NbRuSi (P4/nmm) / MACE-MPA-0 (machine-learned potential) / shear modulus (Hill average): 89.91 GPa / Young's modulus (Hill average): 233.2 GPa / elastic constant C11: 234.4 GPa / elastic constant C12: 121.6 GPa / elastic constant C13: 174.9 GPa / elastic constant C33: 430.1 GPa
BaAg2InSn (I-4m2) / PET-MAD-S 1.6 (machine-learned potential) / shear modulus (Hill average): 14.16 GPa / Young's modulus (Hill average): 38.49 GPa / elastic constant C11: 69.18 GPa / elastic constant C12: 19.72 GPa / elastic constant C13: 45.02 GPa / elastic constant C33: 62.48 GPa
CsZnTlF4 (I4mm) / PET-MAD-S 1.6 (machine-learned potential) / shear modulus (Hill average): 9.24 GPa / Young's modulus (Hill average): 25.40 GPa / elastic constant C11: 66.32 GPa / elastic constant C12: 27.01 GPa / elastic constant C13: 19.04 GPa / elastic constant C33: 47.14 GPa
Li3AgBr4 (I-42m) / PBEsol / shear modulus (Hill average): 5.56 GPa / Young's modulus (Hill average): 15.43 GPa / elastic constant C11: 27.13 GPa / elastic constant C12: 20.96 GPa / elastic constant C13: 20.67 GPa
Rh7Al (Fm-3m) / PET-MAD-S 1.6 (machine-learned potential) / shear modulus (Hill average): 134.3 GPa / Young's modulus (Hill average): 338.8 GPa / elastic constant C11: 365.2 GPa / elastic constant C12: 172.5 GPa / elastic constant C44: 167.7 GPa / Poisson's ratio (Hill average): 0.262
Li2CuBi (F-43m) / PET-OMat-S (machine-learned potential) / shear modulus (Hill average): 19.99 GPa / Young's modulus (Hill average): 52.16 GPa / elastic constant C11: 53.97 GPa / elastic constant C12: 39.81 GPa / elastic constant C44: 38.75 GPa / Poisson's ratio (Hill average): 0.305
CaYPd4In2 (P-6m2) / MACE-MPA-0 (machine-learned potential) / shear modulus (Hill average): 28.44 GPa / Young's modulus (Hill average): 73.54 GPa / elastic constant C11: 118.1 GPa / elastic constant C12: 52.74 GPa / elastic constant C13: 35.28 GPa / elastic constant C33: 72.26 GPa
Ta7Al (Cmmm) / PET-OMat-S (machine-learned potential) / shear modulus (Hill average): 51.32 GPa / Young's modulus (Hill average): 140.3 GPa / Poisson's ratio (Hill average): 0.367 / longitudinal speed of sound in a polycrystal: 4.038 km/s / transverse speed of sound in a polycrystal: 1.853 km/s / elastic Debye temperature: 237.3 K
KInF2Cl2 (P4/mmm) / PET-MAD-S 1.6 (machine-learned potential) / shear modulus (Hill average): 15.37 GPa / Young's modulus (Hill average): 41.52 GPa / elastic constant C11: 128.3 GPa / elastic constant C12: 10.83 GPa / elastic constant C13: 15.94 GPa / elastic constant C33: 81.75 GPa
defect chalcopyrite magnesium gallium selenide / PET-MAD-S 1.6 (machine-learned potential) / shear modulus (Hill average): 22.03 GPa / Young's modulus (Hill average): 55.19 GPa / elastic constant C11: 54.65 GPa / elastic constant C12: 22.78 GPa / elastic constant C13: 31.05 GPa / elastic constant C33: 56.90 GPa
ordered GaAs0.2Sb0.8 (Cm) / PBEsol / shear modulus (Hill average): 32.52 GPa / Young's modulus (Hill average): 81.27 GPa / Poisson's ratio (Hill average): 0.249 / Vickers hardness (empirical estimate): 4.911 GPa / longitudinal speed of sound in a polycrystal: 4.193 km/s / transverse speed of sound in a polycrystal: 2.423 km/s
Y2AsPSe8 (C2) / rVV10 / shear modulus (Hill average): 12.04 GPa / Young's modulus (Hill average): 32.34 GPa / Poisson's ratio (Hill average): 0.343 / longitudinal speed of sound in a polycrystal: 3.277 km/s / transverse speed of sound in a polycrystal: 1.603 km/s
VSiC2 (Pmn2_1) / MACE-MPA-0 (machine-learned potential) / shear modulus (Hill average): 65.58 GPa / Young's modulus (Hill average): 173.8 GPa / Poisson's ratio (Hill average): 0.325 / longitudinal speed of sound in a polycrystal: 8.069 km/s / transverse speed of sound in a polycrystal: 4.106 km/s / elastic Debye temperature: 616.0 K
ordered Mg0.5Zn0.5SnAs2 (I-4) / PBEsol / shear modulus (Hill average): 25.93 GPa / Young's modulus (Hill average): 67.35 GPa / elastic constant C11: 76.86 GPa / elastic constant C12: 44.70 GPa / elastic constant C13: 44.45 GPa / elastic constant C33: 80.76 GPa
MoNi3 (Pm-3n) / MACE-MPA-0 (machine-learned potential) / shear modulus (Hill average): 31.14 GPa / Young's modulus (Hill average): 89.70 GPa / energy relative to the I4/mmm structure: 60.01 meV/atom / Poisson's ratio (Hill average): 0.440
HfO2 (C2/m) / PBEsol / shear modulus (Hill average): 54.26 GPa / Young's modulus (Hill average): 148.3 GPa / transverse speed of sound in a polycrystal: 2.577 km/s / elastic Debye temperature: 356.5 K [observed: HfO2 (P21/c): shear modulus 109.2 GPa (powder, sonic resonance at room temperature), Debye temperature 484 K (polycrystal, from elastic constants, from sonic-resonance elastic moduli); HfO2 (monoclinic, P21/c): Young's modulus 240 GPa (298 K)]
Ti2TaMo3 (Cmm2) / PET-OMAD-S (machine-learned potential) / shear modulus (Hill average): 28.42 GPa / Young's modulus (Hill average): 80.97 GPa / Poisson's ratio (Hill average): 0.424 / longitudinal speed of sound in a polycrystal: 4.681 km/s / transverse speed of sound in a polycrystal: 1.696 km/s / elastic Debye temperature: 228.5 K
Ni2InF8 (C2/m) / rVV10 (remark: not the ground state; doubtful) / shear modulus (Hill average): 27.94 GPa / Young's modulus (Hill average): 74.50 GPa / Poisson's ratio (Hill average): 0.333
Cd3Pd3Zn2 (Immm) / PET-MAD-S 1.6 (machine-learned potential) / shear modulus (Hill average): 33.36 GPa / Young's modulus (Hill average): 90.67 GPa / highest zone-centre vibration of the computed cell: 190.5 cm⁻¹ / Poisson's ratio (Hill average): 0.359 / longitudinal speed of sound in a polycrystal: 3.890 km/s / transverse speed of sound in a polycrystal: 1.825 km/s
Sc6InN7 (I4/mmm) / PBEsol / shear modulus (Hill average): 149.8 GPa / Young's modulus (Hill average): 362.0 GPa / elastic constant C11: 421.4 GPa / elastic constant C12: 91.71 GPa / elastic constant C13: 113.8 GPa / elastic constant C33: 380.2 GPa
Sr3In4O9 (R32) / PBEsol / shear modulus (Hill average): 40.13 GPa / Young's modulus (Hill average): 108.6 GPa / elastic constant C11: 202.7 GPa / elastic constant C12: 106.1 GPa / elastic constant C13: 66.36 GPa / elastic constant C33: 227.8 GPa
Mg2RhAl3 (R-3m) / SevenNet-l3i5 (machine-learned potential) / shear modulus (Hill average): 36.44 GPa / Young's modulus (Hill average): 96.58 GPa / elastic constant C11: 126.1 GPa / elastic constant C12: 62.21 GPa / elastic constant C13: 72.25 GPa / elastic constant C33: 176.8 GPa
Ca2SbF (Pmmn) / PET-MAD-S 1.6 (machine-learned potential) / shear modulus (Hill average): 24.38 GPa / Young's modulus (Hill average): 61.82 GPa / Poisson's ratio (Hill average): 0.268 / longitudinal speed of sound in a polycrystal: 4.622 km/s / transverse speed of sound in a polycrystal: 2.602 km/s / elastic Debye temperature: 292.9 K
Be2SnPbP4 (I-4) / PET-OMAD-S (machine-learned potential) / shear modulus (Hill average): 40.82 GPa / Young's modulus (Hill average): 102.9 GPa / elastic constant C11: 109.0 GPa / elastic constant C12: 53.76 GPa / elastic constant C13: 52.64 GPa / elastic constant C33: 108.3 GPa